Calculations on gamma-CuBr in F-43m with PET-OMAD-S+D3(BJ) (machine-learned potential) yield a V/N of 21.0 Å³ per atom. As measured, CuBr (F-43m) has a volume of 23.09 Å³/atom (diffraction).
With PET-OMAD-S (machine-learned potential), we obtain for CoNiSi2 in P21 a V/N of 10.8 Å³ per atom.
Calculations on MgZnO₂ in R3̄m, No. 166 with DFT (PBE) yield a V/N of 9.9 Å³ per atom.
Calculations on In2GaN2As in P3m1 with PET-MAD-S 1.6 (machine-learned potential) yield a V/N of 17.5 Å³ per atom.
With DFT (PBE), we obtain for CuPt-ordered InGaAs2 in R3m a V/N of 27.0 Å³ per atom.
Calculations on NbWMo in Fmm2, No. 42 with DFT (r2SCAN) yield a V/N of 16.4 Å³ per atom.
With DFT (PBEsol), we obtain for perovskite calcium titanate in Pnma, No. 62 a V/N of 11.0 Å³ per atom. In experiments on CaTiO3 (Pnma), the volume is 11.17 Å³/atom (diffraction).
Calculations on Pb₄Sn₄S₄TeSe₃ in R3m, No. 160 with DFT (PBE) yield a V/N of 28.7 Å³ per atom.
With PBE+D3(BJ), we obtain for MoReS₄ in C2/m, No. 12 a V/N of 17.0 Å³ per atom.
With DFT (PBE), we obtain for Ni₄Pt₂GeSi₅ in Pm, No. 6 a V/N of 13.1 Å³ per atom.
With DFT (r2SCAN), we obtain for YScNb₂O₈ in P2, No. 3 a V/N of 12.0 Å³ per atom.
With DFT (PBE), we obtain for Pd₄Pt₂Ge₃ in Amm2, No. 38 a V/N of 15.6 Å³ per atom.
Calculations on TeMoO₆ in P4/mmm, No. 123 with PET-MAD-S 1.6 (machine-learned potential) yield a V/N of 13.6 Å³ per atom.
Calculations on cotunnite-type CaH2 in Pnma with r²SCAN+D4 yield a V/N of 11.7 Å³ per atom. In the lab, it shows a volume of 12.25 Å³/atom (150 K, diffraction).
Calculations on Ga₂PAs in Pmc2₁, No. 26 with GFN1-xTB (tight binding) yield a V/N of 23.2 Å³ per atom.
With DFT (PBEsol), we obtain for InGaPSb in Pmm2, No. 25 a V/N of 26.9 Å³ per atom.